Simulation summary

δ-gallium(II) selenide in P6₃mc, #186, 2D slab, layer count 1; PBEsol+D3(BJ); computed bandgap: 2.30 eV; vs experimental value: GaSe (P63mc): band gap = 2.3 eV (film, 3 layers, 77 K, scanning tunnelling spectroscopy)
Bi3Se4 in R-3m, sheet, 2 layers; r2SCAN+rVV10; computed bandgap: 0.00 eV
CdCl2-type cobalt(II) chloride, 2D slab, layer count 1; HSE; computed bandgap: 4.23 eV; vs experimental value: CoCl2 (R-3m): band gap = 3.9 eV (film, 1 layer, scanning tunnelling spectroscopy at low temperature)
GeSiO4 in Cmmm, (100) surface, 12.3 Å film; GGA-PBE; computed bandgap: 2.59 eV
GaAl₂As₃ in Imm2, #44, (100) surface, 8.1 Å thin film; GGA-PBE; computed bandgap: 1.15 eV
ordered ZnS₀.₅Se₀.₅ in R3m, #160, (112̄0) surface, 7.8 Å thin film; r2SCAN+rVV10; computed bandgap: 2.71 eV
MgGeN2 in P3m1, (11-20) surface, 9.6 Å film; RPBE; computed bandgap: 0.84 eV; vs experimental value: MgGeN2 (Pna21): band gap = 4.28 eV (film, optical transmittance)
AgPt₃Au₂ in C2, #5; rev-vdW-DF2; computed bandgap: 0.00 eV
disilicon carbide in Imm2, #44, (100) surface, 8.1 Å thin film; GGA-PBEsol (remark: doubtful: the gap is so narrow that the bands may be crossed or inverted); computed bandgap: 0.07 eV
SiC in R3m, (11-20) surface, 7.7 Å film; GGA-PBEsol; computed bandgap: 0.00 eV; vs experimental value: bulk SiC (4H, P63mc): band gap = 3.27 eV (indirect, exciton gap)
Zn3S2Se in Cm; PBE0; computed bandgap: 3.64 eV
Mo₂WO₉ in Cmmm, #65; PBE0; computed bandgap: 1.63 eV